DFT results

PBEsol gives the (10-10) surface of rhombohedral Ti2CN (R-3m) (3.5 Å thick) a mean nearest-neighbour distance of 1.980 Å, a slab thickness d between the centres of the outermost atoms of 2.127 Å and a shortest interatomic distance d_min of 1.948 Å. LDA predicts that a neutral Pd-on-Ta antisite defect (Pd_Ta) in monoclinic Ta2PdS6 (C2/m) (27-atom cell, μ_i = μ_i(pure element)) (remark: doubtful: it includes the strain energy of another functional's geometry) has a ΔE_f of 4.4 eV. PET-OMat-S (machine-learned potential) predicts that the (10-10) surface of trigonal VMoN2 (P-3m1) (9.7 Å thick) has a γ_surf of 1.9 J m⁻². r2SCAN predicts that a neutral F vacancy (V_F) (next to 6 Cs) in cubic Cs3RbF4 (Pm-3m) (cell size N_atoms = 32) has a calculated largest spacing between adjacent energy levels near the Fermi level of 5.146 eV and a calculated energy gap between occupied and unoccupied states of 0.405 eV. PBE predicts that PdCoSi4 (P4/mmm) has a density of states N(E) averaged over approximately E_F ± 0.4 eV of 0.244 states/eV per atom. r2SCAN predicts that hexagonal CaLaSn (P63/mmc) has a mean atomic volume of 31 A^3/atom. HSE06@PBE predicts that the (11-20) surface of trigonal InGaN2 (P3m1) (5.0 Å thick) has a calculated minimum vertical band gap of 1.626 eV. In experiments on In0.5Ga0.5N (alloy, wurtzite, P63mc), the band gap is 1.75 eV (film, 295 K, optical absorption). PBEsol predicts that cubic Al3GaAs4 (P-43m) has a Hill-averaged shear modulus G_H of 40.17 GPa, a VRH-averaged elastic modulus E of 101.5 GPa, an elastic stiffness constant C11 of 108.1 GPa, an elastic stiffness constant C12 of 53.38 GPa and an elastic stiffness constant C44 of 51.99 GPa. PBEsol predicts that a (100)-oriented film of HfO2 (approx. thickness 8 Å, S instead of the outermost O) has a mean nearest-neighbour distance of 2.107 Å, a thickness between the outermost atoms of 8.276 Å and a minimum distance d_min from a substitution site to any atom in the rest of the slab of 2.399 Å. LDA predicts that the (010) surface of Ga4P2AsSb (Cm) (4.0 Å film) has a calculated minimum vertical band gap of 1.708 eV. rev-vdW-DF2 predicts that cubic Se (Pm-3m) has a bulk modulus K of 72 GPa. When Se (P3121) is measured, the bulk modulus is 8.3 GPa (298 K). vdW-DF2 predicts that a 2D slab of monoclinic NbWS3Se (C2/m) (thickness 1 layer) (remark: doubtful) has a work function φ of 6.0 eV. PBEsol predicts that the (100) surface of tetragonal HfZrAl6 (I4mm) (8.0 Å thick) has a mean nearest-neighbour distance of 2.810 Å, a slab thickness d between the centres of the outermost atoms of 6.230 Å and a shortest interatomic distance d_min of 2.768 Å. r²SCAN+D3(BJ) predicts that a 2D slab of monoclinic TiSn3S7Se (Cm) (2 ML) (remark: doubtful) has a VBM depth below vacuum of 6.8 eV. HSE06@PBE predicts that a 2D slab of CdI2-type MgI2 (2 ML) has a VBM depth below vacuum of 7.0 eV. PBE gives trigonal Cd2STe (P3m1) a Hill-averaged shear modulus G_H of 13.72 GPa, a VRH-averaged elastic modulus E of 37.07 GPa, an elastic stiffness constant C11 of 60.27 GPa, an elastic stiffness constant C12 of 33.51 GPa, an elastic stiffness constant C13 of 28.39 GPa and an elastic stiffness constant C33 of 71.72 GPa. PBE gives a neutral W-on-Hf antisite defect (W_Hf) in hexagonal HfWN2 (P-6m2) (cell size N_atoms = 36) an average outward displacement of the defect's nearest neighbors of -0.080 Å and a maximum host-atom displacement of 0.086 Å. SevenNet-l3i5 (machine-learned potential) predicts that P on a lattice site (P_Si) in c-Si (1 of 32 replaced) has a substitution energy of 0.3 eV. HSE06@PBE predicts that a neutral Si-on-Zn antisite defect (Si_Zn) in orthorhombic MgZnSiO4 (Imma) (cell size N_atoms = 28) has a calculated largest spacing between adjacent energy levels near the Fermi level of 2.878 eV and a calculated energy gap between occupied and unoccupied states of 2.878 eV. r²SCAN+rVV10 predicts that a neutral C vacancy (V_C) in rhodochrosite (MnCO3) (cell size N_atoms = 40) has a cell spin magnetic moment of 2 μB and a max. atomic spin moment m_s of 4.265 μB. HSE06 gives the (001) surface of orthorhombic Th2CeO6 (Immm) (11.7 Å thick) a calculated energy gap of 3.3 eV. PBE predicts that a neutral Ru vacancy in RuCu2Al6 (P-3m1) (36-atom cell, from the pure elements) has a ΔE_f of 1.4 eV. PBEsol gives ScTaO4 (I-4m2) a low-frequency dielectric constant of 31. PET-OMat-S+D3(BJ) (machine-learned potential) gives luzonite-type InGa3N4 a ΔH_f of -0.4 eV/atom.